DFT results

Al₅C₃N (P6₃mc), +2% equibiaxial strain in (0001), other strain components zero by HSE06 → calculated E_g^dir 2.544 eV
Sc₄As₃S (Cmmm), +1% equibiaxial strain in (001) by MS-PBEl → density of states N(E) averaged over approximately E_F ± 0.2 eV 0.227 states/eV per atom
RbBiSe2 (R-3m) by LDA (VWN) → conduction-band effective mass 0.16 m_e
YAlPAs (R3m) by r2SCAN → mass density 3.431 g cm⁻³, average nearest-neighbor distance ⟨d_NN⟩ 2.523 Å, length of lattice vector a 4.180 Å, unit cell dimension c 42.57 Å, avg. NN distance at the Y site (4 neighbors) 2.692 Å
C49-titanium disilicide, +4.5% uniaxial strain parallel to [001] by PET-OMat-S (machine-learned potential) → cell volume per atom 14.7 Å^3/atom; vs measured: unstrained TiSi2 (Fddd): volume = 14.14 Å³/atom (diffraction)
beta-cristobalite-type GeO2 (I-42d) by evGW@r2SCAN → calculated E_gap 7.87 eV; vs measured: GeO2 (rutile, P42/mnm): band gap = 4.68 eV
LaZrBi (P4/nmm) by r2SCAN → cell volume per atom 29.6 Å^3/atom
CsKAg₂Te₂ (P3̄m1) by PET-OMAD-S (machine-learned potential) → enthalpy of formation -0.61 eV per atom
L12 NbRu₃ (Pm3̄m), -2.4% equibiaxial strain in (111) by PET-OMat-S (machine-learned potential) → lowest zone-center optical phonon frequency (negative if imaginary) 110.2 1/cm
MoAg (Amm2) by r2SCAN-L → density of states N(E) averaged over approximately E_F ± 0.2 eV 0.641 states/eV per atom
HgPbZn₃S₃Te₂ (Cm) by r2SCAN+rVV10 → calculated E_g^dir 1.292 eV
AgCuNi2O4 (P-6m2) by HSE06 → enthalpy of formation -0.76 eV per atom
Hf₄CF₃ (Pm3̄m) by PBEsol → enthalpy of formation -1.01 eV per atom
RbAgTe (P63/mmc), on the lattice of CsAgTe by HSE06 → calculated E_gap 1.08 eV
Cu₂InGaSeS₃ (Cm) by r2SCAN → cell volume per atom 20.6 Å^3/atom
MgLu₂SiO₆ (R3̄) by r2SCAN → calculated E_gap 6.00 eV
InGa₃PSb₃ (P3m1), +2% uniaxial strain parallel to [0001] by r2SCAN → strain energy E_s 3.962 meV atom⁻¹, stress along the uniaxial loading direction (positive for tension) 2.244 GPa
YNiSi₂ (R3̄m) by HSE06 → enthalpy of formation -0.85 eV per atom
Ga₂AlAs₃ (C222₁) by HSE06 → calculated E_gap 1.84 eV
Sc2SbTe (R-3m), on the lattice of Sc2SbSe by PBEsol → ab-plane ρ × λ 14.40 10⁻¹⁶ Ω m², c-axis resistivity scaling figure of merit (ρ_0λ) 15.07 10⁻¹⁶ Ω m²
TaFePtPd (I-4m2), +2% biaxial strain in the (001) plane by HSE06 → lowest zone-center optical phonon frequency (negative if imaginary) 71.87 1/cm
Ba₄Zn₄SiGePb₂ (Imm2) by r2SCAN → average distance from Ge to its 3 nearest neighbors 2.681 Å
KNaYScSe₄ (P2/m) by rev-vdW-DF2 (remark: doubtful) → conduction-band effective mass 0.64 m_e
FePtNi₂ (P4/mmm) by PBEsol+DMFT → long-time d-shell moment in the paramagnet (maximum over sites) 2.699 μ_B, instantaneous d-shell moment (maximum over sites) 2.880 μ_B